First-principles data

Within MACE-MPA-0+D3(BJ) (machine-learned potential), Bi substituting for Zn in ZnSiN2 (space group R3m) (1 in 7) is found to have a substitution energy E_sub of 3.06 eV.

The (11-20) surface plane of NiFe (space group No. 187) (6.2 Å slab) was studied in GGA-PBE, where its net spin moment equals 1.76 Bohr magnetons per atom.

Within GGA-PBE, the (010) surface of TiNbSi4 (space group Amm2) (7.0 Å film) (remark: doubtful: it includes the strain energy of another functional's geometry) is found to have a surface energy per unit area of 1.84 J/m².

HfPtGe2 (space group No. 31) was studied in PW91 (remark: doubtful: it includes the strain energy of another functional's geometry), where its ΔH_f equals -0.48 eV atom⁻¹.

The (110) surface plane of rutile SnO2 (space group No. 136) (10.1 Å slab) was studied in GGA-PBEsol, where its surface energy per unit area equals 1.21 J/m².

Within TPSS, Nb2WV3C3 (space group No. 146) is found to have an atomic volume of 12.2 Å³/atom.

A neutral Si interstitial in alpha-Si3N4 (space group No. 159) (28-atom cell, N-rich growth conditions) was studied in LAK (remark: doubtful: it includes the strain energy of another functional's geometry), where its formation enthalpy equals 9.89 eV.

Within GGA-PBE, Al substituting for Si (site 3 of 4) in GeSi2C3 (space group P3m1) (25% Al) (remark: doubtful) is found to have a total spin magnetic moment of the cell of 0.184 μ_B and a maximum spin magnetic moment on a single atom of 0.052 μ_B.

Within GGA-PBEsol, the (11-20) surface plane of CdHgTe2 (space group No. 156) (9.2 Å slab) is found to have a mean NN distance of 2.765 Å, a distance between the top and bottom atomic planes of the slab of 7.318 Å and a minimum atomic pair distance r_min of 2.746 Å.

Within optB88-vdW, W2MoGe2Si4 (space group No. 42) is found to have a density of states N(E) averaged over approximately E_F ± 0.4 eV of 0.168 states/eV per atom.

Within PET-OMat-S (machine-learned potential), HfTiMo2Si4 (space group No. 12) is found to have a Hill-averaged shear modulus G_H of 68.47 GPa, a VRH-averaged elastic modulus E of 179.5 GPa, a Poisson's ratio ν_H in the Hill approximation of 0.311, a v_L (polycrystal) of 5.933 km/s, a polycrystalline transverse sound velocity of 3.108 km/s and a Debye temperature Θ_D from the average sound velocity of 414.8 K.

The (010) surface plane of ZrNiSi2 (space group No. 31) (17.2 Å slab) was studied in LDA, where its density of states N(E) averaged over approximately E_F ± 0.2 eV equals 0.414 states/eV per atom.

Within GGA-PBE, the (100) surface plane of InBi (space group No. 129) (9.9 Å slab) (remark: doubtful) is found to have a density of states N(E) averaged over approximately E_F ± 0.2 eV of 0.392 states/eV per atom.

Within PET-OMat-S+D3(BJ) (machine-learned potential), a neutral In interstitial in InGa3Se4 (space group No. 156) ((0001) biaxial strain ε = -1%, 32-atom cell, relative to the pure elements) is found to have a formation enthalpy of 1.57 eV.

When CuI (F-43m) is measured, the electron affinity is 3 eV. Within r2SCAN+D3(BJ), a sheet of CuI (space group P3m1) (1 layer) is found to have a conduction band minimum below the vacuum level of 2.31 eV.

ZrTiSi2 (space group No. 31) was studied in optB88-vdW (remark: doubtful: it includes the strain energy of another functional's geometry), where its ΔH_f equals -0.77 eV atom⁻¹.

A sheet of In2SeS (space group R3m) (1 layer) was studied in PBE+D3(BJ) (remark: doubtful), where its conduction band minimum below the vacuum level equals 4.54 eV.

Within GGA-PBEsol, the (101) surface plane of CuO (space group No. 131) (10.1 Å slab) is found to have a mean NN distance of 1.874 Å, a distance between the top and bottom atomic planes of the slab of 8.612 Å and a minimum atomic pair distance r_min of 1.823 Å.

Within r2SCAN+rVV10, a sheet of Sn2S3Se (space group Pm) (3 layers) is found to have a theoretical band-gap energy of 1.14 eV.

Within PET-MAD-S 1.6 (machine-learned potential), the (11-20) surface plane of Al2PAs (space group No. 156) (11.9 Å slab) is found to have a surface energy per unit area of 0.81 J/m².

Experimentally, LuCl3 (C2/m) has a formation enthalpy of -226 kcal/mol, or -2.45 eV/atom (298 K, critical evaluation of experiments). Within PBE+D3(BJ), LuCl3 (space group No. 12) is found to have a ΔH_f of -2.37 eV atom⁻¹.

Within GGA-PBE, CdZn2O3 (space group Cm) is found to have an atomic volume of 13.8 Å³/atom.

Within r²SCAN, Li2NaPb (space group No. 225) is found to have an atomic volume of 21.2 Å³/atom.

Experiment gives Ta3N5 (Cmcm) a formation enthalpy of -849.8 kJ/mol (powder, high-temperature oxide melt drop solution calorimetry). Ta3N5 (space group Cmcm) was studied in GGA-PBE, where its ΔH_f equals -1.06 eV atom⁻¹.

The (110) surface of CsCl-type RuSi (space group Pm-3m) (8.2 Å film) was studied in LDA, where its surface energy per unit area equals 2.04 J/m².

The (010) surface plane of AlBN2 (space group No. 26) (15.0 Å slab) was studied in LDA (remark: doubtful: it includes the strain energy of another functional's geometry), where its surface energy per unit area equals 3.09 J/m².

Within r²SCAN, the (11-20) surface of ZrNbC2 (space group R-3m) (4.8 Å film) is found to have a WF of 3.66 eV.

A 2D form of CdCl2 (space group No. 166) (2 ML) was studied in SevenNet-0+D3(BJ) (machine-learned potential), where its cleaving energy equals 0.18 J/m².

Within GGA-PBE, the (100) surface plane of B31 MnP (10.4 Å slab) is found to have a mean NN distance of 2.288 Å, a distance between the top and bottom atomic planes of the slab of 9.851 Å and a minimum atomic pair distance r_min of 2.276 Å.

A Bi-for-Si substitution (site 4 of 5) in Ge7Si5 (space group No. 156) (1/15 substitution) was studied in GGA-PBE (remark: doubtful), where its total spin magnetic moment of the cell equals 0.335 μ_B and its maximum spin magnetic moment on a single atom equals 0.013 μ_B.

O substituting for N (next to 2 Al and 4 In) in Sc2In2AlN5 (space group Imm2) (20% O) was studied in GGA-PBE, where its a-axis lattice constant equals 3.184 Å, its lattice parameter b equals 4.522 Å, its cell parameter along the c axis equals 16.75 Å, its average of the 6 shortest interatomic distances from the doping site equals 2.366 Å and its change in average atomic volume equals 3.997 %.

Within optB88-vdW, Ta2W2Se5Te3 (space group No. 156) (remark: doubtful) is found to have a density of states N(E) averaged over approximately E_F ± 0.4 eV of 0.440 states/eV per atom.